crystal, symmetry, method, remark, calculated E_g^dir [eV], experiment
alpha-TeO2, -, optB88-vdW, -, 2.99, "smallest direct gap = 3.79 eV (alpha-TeO2 (paratellurite), powder, diffuse reflectance spectroscopy)"
defect chalcopyrite HgGa2Se4, -, "r²SCAN, corrected for spin-orbit coupling", -, 1.28, "smallest direct gap = 1.95 eV (thiogallate, 300 K, optical)"
SrSn2Se4, Fdd2, HSEsol, it relaxed far from the starting structure, 1.90, -
Sc3CrO6, R-3, DFT-HSE06, -, 5.04, -